orthorhombic zinc germanium nitride (Pna21, #33), (001) in-plane biaxial strain of +0.5% by DFT-PBE → volume per atom 11.9 Å^3/atom; vs lab value: unstrained ZnGeN2 (Pna21): volume = 11.40 Å³/atom (diffraction)
rhombohedral Zr4C3N (R-3m, #166) by DFT-PBE → volume per atom 12.9 Å^3/atom
cubic strontium fluoride (Fm-3m, #225) by DFT (LDA) → volume per atom 15.1 Å^3/atom; vs lab value: volume = 16.26 Å³/atom (diffraction)
PbSiBi2 (R3m) by DFT-PBEsol → volume per atom 33.8 Å^3/atom
triclinic V7SnO12 (P1, #1) by PBE+U → volume per atom 11.1 Å^3/atom
tetragonal tantalum nitride (I41md, #109) by DFT-r2SCAN → volume per atom 10.8 Å^3/atom; vs lab value: TaN (P6/mmm): volume = 11.31 Å³/atom (diffraction)
cubic Rb2WCl6 (Fm-3m, #225) by PET-MAD-S 1.6 (machine-learned potential) → volume per atom 27.0 Å^3/atom; vs lab value: volume = 27.42 Å³/atom (293 K, diffraction)
hexagonal beryllium (P63/mmc, #194), external pressure of 8 GPa by r²SCAN+rVV10 → volume per atom 7.5 Å^3/atom; vs lab value: Be (P63/mmc) at ambient pressure: volume = 8.11 Å³/atom (diffraction)
triclinic Hf3ZrTi2N6 (P-1, #2) by DFT-r2SCAN → volume per atom 11.0 Å^3/atom
β-lithium orthovanadate, -0.8% [010] uniaxial strain by DFT-PBE → volume per atom 10.8 Å^3/atom; vs lab value: unstrained Li3VO4 (Pmn21): volume = 10.65 Å³/atom (diffraction)
rhombohedral AuSbO2 (R-3m, #166) by PW91 → volume per atom 18.0 Å^3/atom
Ni3Ag3Al2 (Pmm2), -1% biaxial strain in the (001) plane by DFT-PBE → volume per atom 14.1 Å^3/atom